Calculated properties

vdW-DF-cx+SOC gives CrW3C2N2 (P3m1, #156) a density of states within about 0.2 eV of the Fermi level of 0.350 states/eV per atom.
DFT-PBEsol gives Al4CN2Se (I-42m, #121) (remark: doubtful) a hole mass (harmonic mean over directions) of 0.660 m_e.
DFT (r2SCAN) gives RbBr3 (R-3m) (on the lattice of KBr3) an elastic constant C11 of 10.70 GPa, an elastic constant C12 of 13.74 GPa, an elastic constant C13 of 15.08 GPa, an elastic constant C33 of 24.83 GPa and an elastic constant C44 of -2.29 GPa.
LAK predicts that Sc3RuIr2Al3 (P-62m, #189) (-2.4% strain applied along the [0001] axis) has a computed band gap of 0.00 eV.
hybrid DFT (HSE06) predicts that ordered Cs0.5Rb1.5PdH4 (P-4, #81) (at a pressure of 4 GPa) has a mean electron effective mass of 1.00 electron masses.
DFT (r2SCAN) predicts that Cs2NaCoC6N6 (Fm-3m, #225) (+3.6% biaxial (001) strain at constant perpendicular cell length) has an energy relative to the unstrained cell of 8.056 meV/atom and a mean in-plane stress, positive in tension of 1.753 GPa.
DFT-PBEsol predicts that ordered Hg0.5Mg0.5S (R3m, #160) has a lowest optical phonon at the zone centre (negative if imaginary) of 43.13 cm⁻¹.
HLE17 gives Sr2WInO6 (Fm-3m, #225) (remark: doubtful: the average over energy may be far from the value at the Fermi level itself, and can even change the other way) a density of states within about 0.2 eV of the Fermi level of 0.842 states/eV per atom.
HSE06+D3(BJ) gives TaTiVWS8 (P2/m, #10) a net magnetic moment of 0.12 μB per atom.
MACE-MPA-0 (machine-learned potential) predicts that NbTaCo3Ir (R3m, #160) has a formation energy of -0.28 eV per atom.
hybrid DFT (HSE06) predicts that Ba2VO3H (Immm, #71) (at a pressure of 3 GPa) has a volume of 14.4 Å³ per atom.
DFT-PBEsol gives Ca2PtNi3P4 (P-4m2, #115) a density of 6.523 g/cm³, a mean distance to the nearest neighbour of 2.421 Å, a lattice constant a of 3.964 Å, a lattice constant c of 9.316 Å and a mean distance from the Pt site to its 4 nearest neighbours of 2.396 Å.
DFT (r2SCAN) gives KAg3ZnC6N6 (P312, #149) (remark: doubtful: it relaxed to a cell whose proportions differ from the given one's by over 8%) a formation energy of 0.13 eV per atom.
HSE06+D3 predicts that SnSe2 (R-3m, #166) (constrained to the ZrSe2 lattice) has a bulk modulus of 27 GPa.
SCAN0 predicts that C28H12F4N4O2S2 (P-1, #2) (at a pressure of 4 GPa) has a computed smallest direct gap of 1.570 eV.
hybrid DFT (HSE06) predicts that SnVMoS6 (P3m1, #156) (at a pressure of 1 GPa) has a density of states within about 0.2 eV of the Fermi level of 0.108 states/eV per atom, a spin polarisation near the Fermi level of 30.41 % and a largest spin moment on one atom of 1.215 μB.
PBEsol+DMFT gives Fe3Ni (Immm) a largest lasting moment of a d shell in the paramagnet of 1.948 μB and a largest instantaneous moment of a d shell of 2.429 μB.
hybrid DFT (HSE06) gives Ti3MoSi4 (Pmmm) (+3% biaxial strain in the (001) plane, other dimensions held) a computed band gap of 0.00 eV.
BLYP predicts that antiperovskite Ba3SnO has a volume of 34.8 Å³ per atom. Measurements on it find a volume of 32.34 Å³/atom (diffraction).
DFT-PBEsol predicts that hexagonal La2O3 (P-3m1) (-1% uniaxial strain along [11-20]) has a volume of 15.9 Å³ per atom. Experimentally, unstrained La2O3 (Ia-3) has a volume of 18.62 Å³/atom (diffraction).
DFT-PBEsol gives Ti2ZnN (R-3m) (+1.6% uniaxial strain along [1-100]) a volume of 12.8 Å³ per atom.
HLE16 predicts that Zn5HgSe3Te3 (P3m1, #156) has an onset of strong absorption (10 per μm) of 2.971 eV, a reflectance at 589 nm of 21.53 %, a refractive index at 589 nm of 2.712, an extinction coefficient at 589 nm of 0.209, a refractive index at 193 nm of 2.305 and an extinction coefficient at 193 nm of 1.494.
DFT-PBEsol predicts that ordered Hg0.25Zn0.75S (R3m, #160) has a formation energy of -0.63 eV per atom.
DFT (r2SCAN) predicts that V2CrMo (P4/mmm, #123) (constrained to the V2CrMn lattice) has a bulk modulus of 354 GPa.